When ordered Hf0.5Ti0.5SeTe (P-3m1) is calculated with r²SCAN+D3(BJ) (remark: doubtful), the D(E) averaged from about 0.2 eV below to about 0.2 eV above EF is 0.403 states/eV per atom. When OPb3Sn (Pm-3m) is calculated with MACE-MPA-0 (machine-learned potential) (remark: without LO-TO splitting), the highest optical phonon frequency at Γ is 85 cm-1. When BaAl4 (I4/mmm) (+0.75% biaxial strain in the (001) plane) is calculated with PBEsol, the atomic volume is 23 A^3/atom. We ran r2SCAN on As2Cr3O2Sr2 (I4/mmm) (ferromagnetic) and found that its D(E) averaged from about 0.4 eV below to about 0.4 eV above EF is 0.350 states/eV per atom, its near-EF spin polarization is -22.41 % and its maximum site-projected spin moment is 3.378 μ_B. Experimentally, As2Cr3O2Sr2 (I4/mmm) has an ordered moment of 3.34 μB (for Cr, neutron powder diffraction).